Calculated properties

Zr5Pd9P7 [Amm2] by r2SCAN => mean net atomic charge of Zr from Bader analysis 1.74 e, mean net atomic charge of Pd from Bader analysis -0.29 e, mean net atomic charge of P from Bader analysis -0.87 e
Sc10Si3As3 [P-62m] by r2SCAN => elastic modulus c11 209 GPa, elastic modulus c12 62.5 GPa, elastic modulus c13 39.6 GPa, elastic modulus c33 160 GPa, elastic modulus c44 68.1 GPa
PdZn2Al6 [Immm] by r2SCAN => cell volume per atom 17.1 Å³ per atom
Hf2MoPd [P4/mmm] by r2SCAN => Hf 5d orbital occupancy per atom 2.9, Hf 5d-band center vs. E_F (occupied states) -2.18 eV, Mo 4d orbital occupancy per atom 5.5, Mo 4d-band center vs. E_F (occupied states) -1.65 eV, Pd 4d orbital occupancy per atom 9.2, Pd 4d-band center vs. E_F (occupied states) -3.90 eV
Li2TbSbSe4 [P2/m] by r2SCAN => electron mass parallel to the b-axis 0.20 m0, electron effective mass along the c axis 0.39 m0, electron effective mass perpendicular to the bc plane 1.1 m0
Ti2TaCo [P4/mmm] by r2SCAN => titanium electric field gradient (V_zz) 0.31 ×10²¹ V/m², asymmetry parameter of the electric field gradient at Ti 0.00, Ti quadrupolar coupling constant C_Q (absolute value) 1.86 MHz, max. NQR freq. (Ti) 0.398 MHz, tantalum electric field gradient (V_zz) 0.97 ×10²¹ V/m², asymmetry parameter of the electric field gradient at Ta 0.00
Y4Sb2PTe [P2/m] by r2SCAN+rVV10 => L* 65, CIELAB a* 1, b* value -1, CIELAB chroma 1
CuMn2O4 [Imma] by r2SCAN+U => cell volume per atom 10.5 Å³ per atom [experimental value: CuMn2O4 (Fd-3m): volume = 10.25 Å³/atom (diffraction)]
RbAgCo2Cl6 [C2/c] by r2SCAN+U+rVV10 => T_N 13 K, mean-field ordering temperature 52 K, Weiss temperature θ_W -55 K
Mg14SiBi [P-6m2] by r2SCAN => average QTAIM atomic volume of Mg 12.6 Å3, average QTAIM atomic volume of Si 48.6 Å3, average QTAIM atomic volume of Bi 52.0 Å3
Cd2AuPuO6 [C2/m] by r2SCAN+U => magnetization 0.24 T
Sc2Ni4P3 [P-62m] by r2SCAN => elastic modulus c11 300 GPa, elastic modulus c12 117 GPa, elastic modulus c13 109 GPa, elastic modulus c33 282 GPa, elastic modulus c44 86.3 GPa